Calculated properties

Crystal	Symmetry	System	Method	Remark	Result	experiment
film of cubic SrN2O6(100) on rhombohedral Ba2NF(10-14)	-	-	r²SCAN+rVV10	-	interface separation energy 0.432 J/m²; minimum distance across the interface d_min 2.89 Å; interface dipole 2.14 eV	-
film of fcc Pt(111) on trigonal Ta2C(0001), fit 3	-	-	r²SCAN+rVV10	-	interface separation energy 6.06 J/m²; minimum distance across the interface d_min 2.52 Å; contact potential difference (CPD) 0.726 eV	-
bcc K(100)/cubic NaF(100)	-	-	r²SCAN+rVV10 with HSE06 band edges	this method failed a lab check: a barrier's change between two metals on one substrate	Schottky barrier Φn 1.77 eV; Schottky barrier Φp 7.07 eV	-
Ba4PbTi3O12	Pm	-	DFT (PBEsol)	-	modulus of elasticity in shear 75 GPa; E 187 GPa	-
GaN/InxGa1−xN (x = 0.25) grown on In0.125Ga0.875N(0001)	-	-	HSE06 + SOC	this method failed a lab check: barrier for holes	Ev(GaN) - Ev(In0.25Ga0.75N) -0.180 eV	-
Tc4N	P2/m	(100) facet	r2SCAN meta-GGA	-	surface energy per unit area 2.07 J/m²	-
CoAl(110) on Al2O3(01−12) (corundum structure)	-	-	r²SCAN+rVV10	-	vertical distance across the interface 1.96 Å	-
Ni3Pd	I4/mmm	-	r2SCAN meta-GGA	-	largest local moment 0.88 μB; saturation magnetic polarisation Js 0.67 T; absolute DOS spin polarization at EF 78 %; energy change from FM to the most stable non-FM ordering 85 meV per magnetic atom	Ni0.75Pd0.25 (alloy, Fm-3m): saturation moment per atom 0.59 μB
Im-3m W(110) on Fd-3m MgAl2O4(100), fit 2	-	-	r²SCAN+rVV10 with HSE06 band edges	this method failed a lab check: a barrier's change between two metals on one substrate	Schottky barrier Φn 2.79 eV; Schottky barrier Φp 4.48 eV	-
Y/SiGe(100) Schottky contact	-	-	r2SCAN meta-GGA	-	interfacial energy σ -2.07 J/m²	-
cubic NaCl(100) on cubic SrTiO3(100), fit 2	-	-	r²SCAN+rVV10 with HSE06 band edges	-	Ev(NaCl) - Ev(SrTiO3) -0.640 eV; Ec(NaCl) - Ec(SrTiO3) 2.71 eV	-
monoclinic NbAs2(20-1)/rock-salt MgO(100)	-	-	r²SCAN+rVV10 with HSE06 band edges	this method failed a lab check: a barrier's change between two metals on one substrate	Schottky barrier Φn 4.95 eV; Schottky barrier Φp 1.74 eV	-